Calculated properties

crystal, space group, system, functional, remark, result, experiment
SnSSe, -, sheet, GLLB-SC, -, hole eff. mass (directional harmonic avg.) 0.403 m₀, -
CaInNH2, P-6m2, at 3 GPa, PBE0, -, theoretical Eg (direct) 2.278 eV, -
SnO, -, two-dimensional crystal, WC, -, electron affinity (EA) 3.01 eV, -
4H-Au, -, -, DFT-PBEsol, -, mean atomic volume 17.0 Å3/atom, "Au (Fm-3m): volume 16.88 Å³/atom (293 K, diffraction)"
pyrochlore Y2Mn2O7, -, spins alternating (001) planes, DFT-PBEsol, -, theoretical Eg (direct) 1.190 eV, -
trigonal LiCrAsCl, P3m1, -, MACE-MPA-0 (machine-learned potential), -, compression modulus 41 GPa, -
hexagonal CuGa2GeN4, P-6m2, -, PET-MAD-S 1.6 (machine-learned potential), -, ΔEf -0.02 eV atom⁻¹, -
cubic In2AuBi, F-43m, -, DFT-PBE, -, theoretical band gap 0.00 eV, -
C14 HfAl2, P63/mmc, -0.8% biaxial strain in the (0001) plane, DFT-PBE, -, density of states N(E) averaged over approximately EF ± 0.4 eV 0.349 states/eV per atom; strain energy per atom 2.053 meV atom⁻¹; avg. in-plane stress (+ = tension) -2.276 GPa, -
orthorhombic RbMgCrF7, Cmcm, -, DFT-r2SCAN, -, maximum atom-resolved spin moment 2.070 Bohr magnetons, -
monoclinic ordered P2S1.5Se1.5, Cm, -, RPBE+D3, doubtful: it includes the strain energy of another functional's geometry, ΔEf -0.01 eV atom⁻¹, -
Hf2Zr3O10, R-3m, +1% biaxial strain in the (0001) plane, DFT-PBEsol, -, mean atomic volume 10.8 Å3/atom, -
rhombohedral RbNdTe2, R-3m, -, WC, -, theoretical band gap 0.00 eV, -
orthorhombic Ga2AlAs3, Imm2, -0.8% uniaxial strain along [010], DFT-PBE, -, electron effective mass m* 0.05 m₀, -
monoclinic ordered GeSe0.5Te0.5, Cm, -2% biaxial strain in the (010) plane, SevenNet-l3i5 (machine-learned potential), -, strain energy per atom 4.128 meV atom⁻¹; avg. in-plane stress (+ = tension) -1.324 GPa, -
Pb5Se3Te2, C2/m, -0.5% biaxial strain in the (001) plane, PET-MAD-S 1.6 (machine-learned potential), -, mean atomic volume 31.6 Å3/atom, -
rhombohedral ordered Ge0.2Si0.8C, R3m, -, DFT-PBE, -, electron effective mass m* 0.30 m₀, -
NbFeSb half-Heusler, -, -, DFT-PBEsol, -, calculated density 8.799 g/cm3; mean nearest-neighbour (NN) spacing 2.550 Å; lattice parameter a 5.889 Å; mean distance d_avg of the 4 nearest atoms from the Nb site 2.550 Å, "a = 5.95 Å (half-Heusler, ceramic)"
Fe4CoNi3, P4mm, -, PET-OMat-S (machine-learned potential), -, elastic constant C11 308.0 GPa; elastic constant C12 55.23 GPa; elastic constant C13 129.7 GPa; elastic constant C33 251.7 GPa; elastic constant C44 76.25 GPa, -
rhombohedral TiTa2NbCo8, R3m, "+1.6% uniaxial strain along [0001], other dimensions held", r²SCAN+rVV10, -, theoretical band gap 0.00 eV, -
cubic perovskite PbHfO3, -, started as Pm-3m, DFT-PBE, -, theoretical Eg (direct) 2.447 eV, "PbHfO3 (perovskite, Pbam): band gap 3.4 eV (optical measurement)"
tetragonal KFe2As2, I4/mmm, -0.5% uniaxial strain along [100], DFT-PBEsol, -, c 13.89 Å; calculated density 5.301 g/cm3; mean nearest-neighbour (NN) spacing 2.512 Å; minimum distance from K to its nearest neighbors 3.333 Å; longest K bond length in the first coordination shell 3.939 Å; average transverse strain 0.206 %, unstrained KFe2As2 (I4/mmm): c = 13.861 Å
buetschliite (K2CaC2O6), -, "+4.5% uniaxial strain along [1-100], other dimensions held", MACE-MPA-0+D3(BJ) (machine-learned potential), -, "strain energy per atom 10.67 meV atom⁻¹; σ (uniaxial, tension positive) 5.119 GPa", -
alpha-AlAsO4, -, -, MACE-MPA-0 (machine-learned potential), -, mean atomic volume 14.8 Å3/atom, "volume 13.63 Å³/atom (293 K, diffraction)"